{"formula": "Fe2Ta", "sg": "No. 227", "xc": "rMS-RPBEl", "volume [Å³/atom]": 12.9}
{"formula": "Al2LaLuO6", "sg": "No. 164", "case": "at p = 10 GPa", "xc": "PET-OMat-S (machine-learned potential)", "volume [Å³/atom]": 11.8}
{"formula": "CuS2Y", "sg": "No. 12", "xc": "SevenNet-l3i5 (machine-learned potential)", "volume [Å³/atom]": 20.7, "experiment": "CuS2Y (Pnma): volume = 21.06 Å³/atom (diffraction)"}
{"formula": "F6MgTc", "sg": "No. 148", "case": "at p = 10 GPa", "xc": "PBEsol", "volume [Å³/atom]": 10.6}
{"formula": "C3Ga2Zr5", "sg": "No. 166", "xc": "r²SCAN", "volume [Å³/atom]": 16.3}
{"formula": "NbNi8", "sg": "No. 139", "case": "(100) plane strained biaxially by +0.75%", "xc": "PBEsol", "volume [Å³/atom]": 11.1}
{"formula": "Cd2FeHgTe4", "sg": "No. 25", "xc": "PET-OMat-S (machine-learned potential)", "volume [Å³/atom]": 34.4}
{"formula": "Hg2MgTe3", "sg": "No. 164", "xc": "SCAN+rVV10", "volume [Å³/atom]": 27.0}
{"formula": "γ-MnS", "case": "spin-parallel state", "xc": "BLYP", "volume [Å³/atom]": 23.7, "experiment": "MnS (F-43m): volume = 21.95 Å³/atom (diffraction)"}
{"formula": "CaBeAsH", "sg": "P3m1", "xc": "HSEsol", "volume [Å³/atom]": 14.2}
{"formula": "GaMg2SiSr2", "sg": "No. 11", "xc": "PBEsol", "volume [Å³/atom]": 26.1}
{"formula": "Ag3Mo5", "sg": "No. 12", "xc": "PBEsol", "volume [Å³/atom]": 15.8}
{"formula": "Ag5Pd3", "sg": "No. 10", "xc": "PBEsol", "volume [Å³/atom]": 15.8}
{"formula": "AsGa3InSb3", "sg": "No. 38", "xc": "PET-OMat-S (machine-learned potential)", "volume [Å³/atom]": 29.9}
{"formula": "Al4CdSb4Se", "sg": "No. 160", "case": "ε_[11-20] = +2.4%, uniaxial", "xc": "PBEsol", "volume [Å³/atom]": 29.4}
{"formula": "ordered Ta0.125Nb0.875", "sg": "No. 139", "xc": "PBEsol", "volume [Å³/atom]": 17.5}